Calculated properties

In the lab, Os2Si3 (P-4c2) shows a = 5.576, c = 8.846 Å (diffraction). In the lab, Os2Si3 (orthorhombic Ru2Ge3 type, Pbcn) shows a density of 11.15 g/cm³ (X-ray density). At the PBEsol level, tetragonal Os2Si3 (osmium sesquisilicide) (P-4c2) shows a density of 11.04 g/cm³, a mean distance to the nearest neighbour of 2.343 Å, a lattice constant a of 5.611 Å, a lattice constant c of 8.880 Å and a mean distance from the Os site to its first shell of neighbours of 2.625 Å.

At the PBE level, tetragonal RuNiCo3 (I4mm) shows a density of 9.537 g/cm³, a mean distance to the nearest neighbour of 2.454 Å, a lattice constant a of 2.947 Å, a lattice constant c of 13.49 Å and a mean distance from the Co site to its first shell of neighbours of 2.612 Å.

At the PBEsol level, monoclinic NbSn2Te6 (C2/m) shows a density of 6.910 g/cm³, a mean distance to the nearest neighbour of 2.856 Å, a lattice constant a of 22.46 Å, a lattice constant b of 3.804 Å, a lattice constant c of 6.176 Å and a β of the conventional cell of 93.36 °.

At the LDA level, NbMo7 (C2/m) shows a density of 10.34 g/cm³, a mean distance to the nearest neighbour of 2.702 Å, a lattice constant a of 5.431 Å, a lattice constant b of 8.858 Å, a lattice constant c of 5.414 Å and a β of the conventional cell of 109.5 °.

At the r²SCAN+D3(BJ) level, trigonal W3NbS5Se3 (P3m1) shows a density of 7.510 g/cm³, a mean distance to the nearest neighbour of 2.453 Å, a lattice constant a of 3.254 Å, a lattice constant c of 25.11 Å and a mean distance from the Nb site to its 6 nearest neighbours of 2.503 Å.

According to PBE, rhombohedral ordered In0.75Ga0.25N (R3m) has a density of 6.495 g/cm³, a mean distance to the nearest neighbour of 2.099 Å, a lattice constant a of 3.485 Å, a lattice constant c of 34.28 Å and a mean distance from the N site to its 4 nearest neighbours of 2.138 Å.

At the PBE level, rhombohedral ZnSnSeTe (R3m) shows a density of 4.973 g/cm³, a mean distance to the nearest neighbour of 2.683 Å and a lattice constant a of 4.129 Å.

Measurements on Ga (complex, Cmce) find a density of 5.91 g/cm³ (298 K). According to r2SCAN, cubic Ga (gallium) (Fm-3m) has a density of 6.487 g/cm³, a mean distance to the nearest neighbour of 2.933 Å, a lattice constant a of 4.148 Å and a mean distance from the Ga site to its 12 nearest neighbours of 2.933 Å.

In experiments on FeCO3 (R-3c), the density is 3.85 g/cm³ (siderite, specific gravity of mineral) and a = 4.72, c = 15.46 Å (siderite). According to r2SCAN, siderite (ferrous carbonate) (R-3c) (remark: not the ground state) has a density of 4.013 g/cm³, a mean distance to the nearest neighbour of 1.459 Å, a lattice constant a of 4.691 Å, a lattice constant c of 15.09 Å and a mean distance from the Fe site to its 6 nearest neighbours of 2.127 Å.

According to PBE, orthorhombic Hf3Zr4Ge (Pmm2) has a density of 9.196 g/cm³, a mean distance to the nearest neighbour of 3.045 Å, a lattice constant a of 3.232 Å, a lattice constant b of 9.977 Å, a lattice constant c of 5.448 Å and a mean distance from the Ge site to its 12 nearest neighbours of 3.104 Å.

At the PBE+D3(BJ) level, orthorhombic AlB6N6Sb (Fmm2) shows a density of 3.101 g/cm³, a mean distance to the nearest neighbour of 1.523 Å, a lattice constant a of 2.611 Å, a lattice constant b of 6.371 Å, a lattice constant c of 38.33 Å and a mean distance from the Sb site to its 3 nearest neighbours of 2.507 Å.

According to PBE, cubic ordered In0.25Al0.75As (P-43m) (+2.25% [001] uniaxial strain) has a density of 4.099 g/cm³, a mean distance to the nearest neighbour of 2.519 Å, a shortest distance from In to its first shell of neighbours of 2.644 Å, a longest distance from In to its first shell of neighbours of 2.644 Å and a mean transverse strain of -0.709 %.

According to PBE, Ag2Hg (I4/mmm) has a density of 11.81 g/cm³, a mean distance to the nearest neighbour of 2.948 Å, a lattice constant a of 3.092 Å, a lattice constant c of 12.24 Å and a shortest distance from Hg to another atom of 3.034 Å.

According to PBE, tetragonal Sr2TiIrS6 (I4/m) has a density of 4.828 g/cm³, a mean distance to the nearest neighbour of 2.513 Å, a lattice constant a of 6.291 Å, a lattice constant c of 10.56 Å and a mean distance from the Ir site to its 6 nearest neighbours of 2.409 Å.

Measurements on ZnS (R3m) find a = 3.82, c = 46.8 Å (15R, hexagonal axes). Measurements on ZnS (phase not stated) find a density of 4.08 g/cm³ (CVD). According to PBEsol, 15R-zinc sulphide (relaxed from R3m polymorph 2) has a density of 4.205 g/cm³, a mean distance to the nearest neighbour of 2.320 Å, a lattice constant a of 3.787 Å, a lattice constant c of 46.48 Å and a shortest distance from Zn to another atom of 2.319 Å.

According to PBEsol, Ga4N3Sb (Amm2) has a density of 5.892 g/cm³, a mean distance to the nearest neighbour of 2.028 Å, a lattice constant a of 3.253 Å, a lattice constant b of 7.514 Å, a lattice constant c of 10.21 Å and a mean distance from the N site to its 4 nearest neighbours of 2.071 Å.

According to PBE+D3(BJ), monoclinic MgHgCl2Br2 (Cm) has a density of 4.790 g/cm³, a mean distance to the nearest neighbour of 2.610 Å, a lattice constant a of 12.48 Å, a lattice constant b of 3.844 Å, a lattice constant c of 6.725 Å and a β of the conventional cell of 101.7 °.

At the PBE+D3(BJ) level, trigonal ZrPbSe4 (P-3m1) shows a density of 6.673 g/cm³, a mean distance to the nearest neighbour of 2.775 Å, a lattice constant a of 3.856 Å, a lattice constant c of 23.75 Å and a mean distance from the Pb site to its 6 nearest neighbours of 2.860 Å.

According to r2SCAN, cubic Sr2TiFeO6 (Fm-3m) (remark: doubtful: the run may have ended in a false, metastable or unconverged electronic or spin state) has a density of 5.483 g/cm³, a mean distance to the nearest neighbour of 2.062 Å, a lattice constant a of 7.687 Å and a mean distance from the Ti site to its 6 nearest neighbours of 1.953 Å.

In experiments on Cs2SiF6 (Fm-3m), a = 8.89 Å (K2PtCl6 type (J1_1)). At the PBE level, cubic Cs2SiF6 (cesium fluorosilicate) (Fm-3m) shows a density of 3.640 g/cm³, a mean distance to the nearest neighbour of 2.064 Å, a lattice constant a of 9.063 Å and a mean distance from the Si site to its 6 nearest neighbours of 1.725 Å.

At the PBEsol level, CuTlF4 (R-3m) shows a density of 7.365 g/cm³, a mean distance to the nearest neighbour of 2.093 Å, a lattice constant a of 4.022 Å, a lattice constant c of 16.60 Å and a mean distance from the Tl site to its 8 nearest neighbours of 2.376 Å.

At the PBE level, tetragonal Mn2Ir3Pt3B2 (P4mm) shows a density of 15.07 g/cm³, a mean distance to the nearest neighbour of 2.226 Å, a lattice constant a of 4.151 Å, a lattice constant c of 8.269 Å and a mean distance from the Mn site to its first shell of neighbours of 3.020 Å.

In experiments on SrZrO3 (Pnma), the density is 5.48 g/cm³. At the PBE level, orthorhombic SrZrO3 (SZO) (Amm2) shows a density of 5.152 g/cm³, a mean distance to the nearest neighbour of 2.175 Å, a lattice constant a of 4.167 Å, a lattice constant b of 5.893 Å, a lattice constant c of 5.954 Å and a shortest distance from Zr to another atom of 2.047 Å.

At the PBE+D3(BJ) level, monoclinic SnCl4 (tin(IV) chloride) (P2/c) shows a density of 3.179 g/cm³, a lattice constant b of 7.263 Å, a lattice constant c of 6.219 Å, a β of the conventional cell of 108.4 ° and a mean distance from the Sn site to its 6 nearest neighbours of 2.495 Å.

According to PBE+D3(BJ), W4SSe7 (P3m1) has a density of 9.277 g/cm³, a mean distance to the nearest neighbour of 2.515 Å, a lattice constant a of 3.270 Å, a lattice constant c of 25.52 Å and a mean distance from the W site to its 6 nearest neighbours of 2.521 Å.

At the PBE level, tetragonal Au3AsSe4 (I-42m) shows a density of 7.697 g/cm³, a mean distance to the nearest neighbour of 2.559 Å, a lattice constant a of 5.973 Å, a lattice constant c of 11.87 Å and a mean distance from the Au site to its 4 nearest neighbours of 2.596 Å.

At the LDA level, MoRh5 (Cm) shows a density of 12.50 g/cm³, a mean distance to the nearest neighbour of 2.633 Å, a lattice constant a of 9.833 Å, a lattice constant b of 2.691 Å, a lattice constant c of 6.324 Å and a β of the conventional cell of 104.2 °.

At the r2SCAN level, HfTiTe4 (P-4m2) shows a density of 7.057 g/cm³, a mean distance to the nearest neighbour of 2.846 Å, a lattice constant a of 4.916 Å, a lattice constant c of 7.175 Å and a mean distance from the Te site to its first shell of neighbours of 3.270 Å.

At the PBE level, hexagonal Ru4SiPb (P-6m2) shows a density of 11.49 g/cm³, a mean distance to the nearest neighbour of 2.544 Å, a lattice constant a of 4.459 Å, a lattice constant c of 5.367 Å and a mean distance from the Pb site to its 11 nearest neighbours of 2.799 Å.

At the PBE+D3(BJ) level, trigonal Sn3Se2Te4 (P3m1) shows a density of 6.712 g/cm³, a mean distance to the nearest neighbour of 2.941 Å, a lattice constant a of 4.177 Å, a lattice constant c of 16.77 Å and a mean distance from the Sn site to its 6 nearest neighbours of 2.957 Å.

At the r2SCAN level, hexagonal Pd8Pb3Si (P-6m2) shows a density of 11.99 g/cm³, a mean distance to the nearest neighbour of 2.628 Å, a lattice constant a of 4.522 Å, a lattice constant c of 11.74 Å and a mean distance from the Pb site to its first shell of neighbours of 2.880 Å.

At the PBE level, Sr4AlNbO8 (C2/m) shows a density of 5.080 g/cm³, a mean distance to the nearest neighbour of 2.121 Å, a lattice constant a of 13.25 Å, a lattice constant b of 3.950 Å, a lattice constant c of 7.822 Å and a β of the conventional cell of 107.1 °.